* Zn2CuMg (Fm-3m): PET-OMat-S (machine-learned potential) C11 74.72 GPa, C12 76.67 GPa, C44 52.58 GPa
* In3PAs2 (P3m1): PET-OMAD-S (machine-learned potential) enthalpy of formation -0.19 eV/atom
* hcp Pb: DFT-PBEsol cell volume per atom 29.9 Å3/atom; vs measured: volume 29.31 Å³/atom (diffraction)
* BaGdSi4 (Immm), +2% biaxial strain in the (010) plane: SevenNet-0 (machine-learned potential) strain energy 4.130 meV/atom, average in-plane stress (tensile positive) 1.415 GPa
* α-Ti (P63/mmc), external pressure of 12 GPa: DFT-r2SCAN cell volume per atom 15.8 Å3/atom; vs measured: Ti (P63/mmc) at ambient pressure: volume 17.66 Å³/atom (diffraction)
* RuTiSr2O6 (P4/mmm): DFT-PBEsol electronic DOS in a window of about ±0.2 eV centered on the Fermi energy 0.360 states/eV per atom
* wurtzite CdTe (P63mc): PW91 theoretical band gap E_g 0.57 eV; vs measured: CdTe (wurtzite, P63mc): band gap 1.53 eV (nanostructure, micro-photoluminescence)
* Ti2ZrN3 (I4/mmm): DFT-PBEsol a-axis length 3.079 Å, c 13.02 Å, theoretical density 6.162 g/cm3, mean nearest-neighbour (NN) spacing 2.086 Å
* FeSi-type RuSi (P213): revPBE theoretical direct band gap 0.327 eV; vs measured: band gap 0.26 eV (electrical transport)
* GaCa3 (Fm-3m), external pressure of 4 GPa: r2SCAN+D4 cell volume per atom 26.5 Å3/atom
* alpha-CdSO4 (Pmn21), (100) in-plane biaxial strain of +3%: DFT-PBE cell volume per atom 13.5 Å3/atom; vs measured: unstrained CdSO4 (Pmn21): volume 12.12 Å³/atom (diffraction)
* monoclinic HfO2: DFT-PBEsol enthalpy of formation -3.69 eV/atom; vs measured: formation enthalpy -1140 kJ/mol (monoclinic, 298 K)
* HfSi3C4 (P3m1), at 20 GPa: DFT-r2SCAN cell volume per atom 10.7 Å3/atom
* ordered Sn0.125Si0.375Ge0.5 (Amm2): DFT-r2SCAN theoretical band gap E_g 0.25 eV
* PtSi (F-43m): revTPSS cell volume per atom 19.4 Å3/atom; vs measured: PtSi (Pnma): volume 14.95 Å³/atom (diffraction)
* SnTi2PbSe6 (P4/mmm): LAK (remark: doubtful) electronic DOS in a window of about ±0.2 eV centered on the Fermi energy 0.325 states/eV per atom
* NiAs-type MoN (P63/mmc), uniaxial [0001] strain of +1.5%: DFT-PBEsol a-axis length 2.815 Å, c 5.725 Å, theoretical density 9.293 g/cm3, mean nearest-neighbour (NN) spacing 2.166 Å, min. N–1NN distance 2.166 Å, longest N–neighbour distance in the first coordination sphere 2.166 Å; vs measured: unstrained MoN (phase not stated): density 9180 kg/m³
* Nb3Zr3CN5 (Cm): DFT-PBE cell volume per atom 11.6 Å3/atom
* Ta4OsFe2Ir (R-3m), -2.4% uniaxial strain along [0001]: DFT-PBEsol strain averaged over the two transverse directions 0.863 %
* Nb2Ta (Fmmm), (001) in-plane biaxial strain of -1.6%: revPBE electronic DOS in a window of about ±0.2 eV centered on the Fermi energy 1.452 states/eV per atom, mean Fermi velocity ⟨v_F⟩ 4.614 10⁵ m/s
* FeMn2Tm4C6 (C2/m): DFT-PBE enthalpy of formation 0.22 eV/atom
* TiCs2Ge3O9 (P63/m), +1.5% (0001) biaxial strain, out-of-plane dimension fixed: PET-MAD-S 1.6 (machine-learned potential) strain energy 3.248 meV/atom, average in-plane stress (tensile positive) 2.068 GPa
* HfF2Br2 (Cmmm): DFT-HSE06 theoretical direct band gap 3.830 eV
* ordered Ta0.5Nb0.5P (Imm2): DFT-PBEsol Hill-averaged shear modulus G_H 119.5 GPa, Young's modulus (Voigt–Reuss–Hill average) 301.7 GPa, ν_VRH 0.262, polycrystalline longitudinal sound velocity 6.424 km/s, polycrystalline shear wave velocity 3.646 km/s, elastic Debye temperature θ_D 484.0 K
* Cd2BeS2Se (P3m1): DFT-r2SCAN harmonic mean of the directional hole effective masses 0.387 m_e
* cubic perovskite SnPbO3: B3PW91 theoretical direct band gap 4.046 eV; vs measured: SnPbO3 (Fd-3m): band gap 2.8 eV (powder, UV-vis diffuse reflectance)
* Ruddlesden-Popper SnSr2O4 (I4/mmm), (110) in-plane biaxial strain of -0.8%: DFT-PBEsol strain energy 1.539 meV/atom, average in-plane stress (tensile positive) -1.911 GPa
* GeSi5 (Cm), (001) in-plane biaxial strain of -1.2%: Tersoff (force field) cell volume per atom 22.1 Å3/atom
* zinc-blende BeS, uniaxial [001] strain of -3%: DFT-PBE ε_s 7.3
* Sn3S2Se (P-3m1), cell parameters taken from Pb3S2Se: LAK theoretical direct band gap 0.154 eV
* PdNi3 (Cmmm): WC magnetic moment 0.53 μB per atom; vs measured: Ni0.75Pd0.25 (alloy, Fm-3m): saturation moment per atom 0.59 μB
* MoHfN2 (P-6m2): PET-OMAD-S (machine-learned potential) C44 150.1 GPa, ν_VRH 0.253, polycrystalline longitudinal sound velocity 6.622 km/s, polycrystalline shear wave velocity 3.809 km/s, elastic Debye temperature θ_D 572.2 K